DFT results

r2SCAN+D3 gives LiZnPO4 (lithium zinc orthophosphate) [Cc, No. 9] an electronic contribution to the dielectric constant of 2.59.

revPBE gives celestine (strontium sulphate) an electronic contribution to the dielectric constant of 2.69.

PBE0 gives NdScO3 (neodymium scandium oxide) [Pnma, No. 62] an electronic contribution to the dielectric constant of 4.22.

r2SCAN0 gives Sr2InNbO6 [P21/c] an electronic contribution to the dielectric constant of 3.90.

B3LYP predicts that double perovskite strontium yttrium tantalate has an electronic contribution to the dielectric constant of 3.82.

LDA gives tetragonal scheelite bismuth orthovanadate [I4_1/a, No. 88] an electronic contribution to the dielectric constant of 7.32.

r2SCAN+D3 predicts that rock-salt SrS [Fm-3m] has an electronic contribution to the dielectric constant of 4.30. When SrS (Fm-3m) is measured, the electronic permittivity is 4.36 (rock-salt).

HSE gives ZnTa2O6 (zinc tantalate) [P4_2/mnm, No. 136] an electronic contribution to the dielectric constant of 4.66.

r2SCAN+D3 predicts that perovskite barium zirconium trisulfide [Pnma, No. 62] has an electronic contribution to the dielectric constant of 8.27.

B3LYP gives beta-lithium gallium oxide an electronic contribution to the dielectric constant of 2.99. In experiments on it, the electronic permittivity is 3.03 (along a, by spectroscopic ellipsometry).

LDA predicts that BaMnO3 [P63mc] has an electronic contribution to the dielectric constant of 6.84.

HSE predicts that Sr2CuO2Br2 [I4/mmm] (on the r2SCAN structure) (remark: on the structure from r²SCAN) has an electronic contribution to the dielectric constant of 3.81.

revPBE predicts that Mn4Nb2O9 [P-3c1, No. 165] has an electronic contribution to the dielectric constant of 6.91.

r2SCAN+D3 gives BiTaO4 [Pnna] an electronic contribution to the dielectric constant of 5.39.

LDA gives CaTa2O6 (calcium metatantalate) [Pnma, No. 62] an electronic contribution to the dielectric constant of 5.05.

revPBE predicts that tremolite Ca2Mg5Si8O22(OH)2 has an electronic contribution to the dielectric constant of 2.70.